Calculated properties

According to r²SCAN, the (010) face of Y$_3$RhPd$_2$InSn$_2$ in Amm2 (6.6 Å slab) has a surface formation energy of 1.35 J/m².
According to r2SCAN+rVV10, TiSnPtS$_6$ in Cm has a lattice constant a of 13.28 angstrom, a lattice parameter b of 3.540 angstrom and a cell parameter along the c axis of 8.174 angstrom.
At the r²SCAN level, the (110) face of Al$_2$PSb in I$\bar{4}$2d (4.1 Å slab) shows a VBM depth below vacuum of 5.79 eV.
According to HSE06, B2 RhZn has a calculated energy band gap of 0.00 eV.
According to PET-MAD-S 1.6 (machine-learned potential), AuBiAs in P213 has an incompressibility of 76 GPa.
According to PBEsol, the (001) face of cryolite-type sodium hexafluoroscandate (12.2 Å slab) has a VBM depth below vacuum of 7.50 eV.
At the r2SCAN+D3(BJ) level, a neutral In-on-Zn antisite defect in Au$_2$Zn$_2$In in P4/mbm (30-atom supercell, referenced to the pure elements) (remark: doubtful: it includes the strain energy of another functional's geometry) shows a ΔE$_f$ of 0.18 eV.
According to PBEsol, MgRh$_2$BiO$_6$ in R3 has a N(E) within ~0.4 eV of E$_F$ of 0.307 states/eV per atom.
According to r2SCAN+rVV10, a neutral Mo-site vacancy (next to 4 S and 2 Se) in WMo$_3$S$_3$Se$_5$ in Cm (24-atom supercell, referenced to the pure elements) (remark: doubtful: it includes the strain energy of another functional's geometry) has a ΔE$_f$ of 5.84 eV.
At the r2SCAN+rVV10+SOC level, Cs$_2$Cd$_2$AsBi in P4mm shows a N(E) within ~0.4 eV of E$_F$ of 0.076 states/eV per atom.
According to r²SCAN, a (110)-oriented film of Sc$_5$NiAg$_4$ (around 9 Å in thickness, indices relative to the ordered structure's axes, outermost Ag exchanged for Au) has a vacuum work function of 3.49 eV.
At the rev-vdW-DF2 level, a neutral Sn-on-Te antisite (site 2 of 3) in Sn4GeTe5 in C2/m (30-atom cell, from the pure elements) (remark: doubtful: it includes the strain energy of another functional's geometry) shows a ΔE$_f$ of 1.18 eV.
According to LDA, the (001) face of SiSn in I2$_1$3 (hydrogen-terminated film, 10.7 Å thick) has a N(E) within ~0.2 eV of E$_F$ of 0.179 states/eV per atom and a surface energy referenced to the bulk and molecular H$_2$ of 0.032 J/m².
According to r²SCAN, WRh2Al in P4/mmm has a volume per atom of 13.9 A^3/atom.
According to HISS, a (010) film of Ca2PtP (about 9 Å thick (on the ordered crystal's own axes)) has a calculated energy band gap of 0.00 eV.
According to rev-vdW-DF2, a neutral Si-site vacancy in Ba$_2$SiSe$_5$ in Cm (32-atom supercell, referenced to the pure elements) (remark: doubtful: it includes the strain energy of another functional's geometry) has a ΔE$_f$ of 2.99 eV.
At the optPBE-vdW level, the (100) face of Ru$_2$PtAl$_3$ in Cmmm (8.4 Å slab) shows a vacuum work function of 4.99 eV.
At the vdW-DF2 level, a substitutional Ir impurity at the Co site in CoPt$_3$ in I4/mmm (1 out of 8) (remark: doubtful: it includes the strain energy of another functional's geometry) shows an energy of substitution of 0.51 eV.
At the r²SCAN level, the (010) face of MgZn$_2$O$_3$ in Cc (14.5 Å slab) shows a calculated energy band gap of 2.15 eV. Measurements on MgZn2O3 (alloy, P63mc) find a band gap of 3.99 eV (film, optical transmission).
At the r²SCAN level, rocksalt gallium phosphide in Fm$\bar{3}$m shows a N(E) within ~0.2 eV of E$_F$ of 0.512 states/eV per atom and an avg. Fermi velocity v$_F$ of 8.159 10⁵ m/s.
According to HSE06, the (11-20) surface of SrCu2Sn in R-3m (4.4 Å film) has a calculated energy band gap of 0.40 eV.
According to PET-MAD-S 1.6 (machine-learned potential), the (001) face of AgCu in Cmmm (4.1 Å slab) has a surface formation energy of 1.41 J/m².
According to rVV10, Si$_2$Te$_2$I in P$\bar{1}$ (remark: without LO-TO splitting) has a highest-frequency Γ mode without LO–TO splitting of 482 cm-1.
According to HSE06+BSE, YTaO$_4$ (yttrium tantalate) in I4$_1$/amd has an E$_b$ (lowest direct exciton) of 1.067 eV, a photon energy of the first optically allowed exciton resonance of 5.320 eV and a n(589 nm) with excitonic effects of 1.973.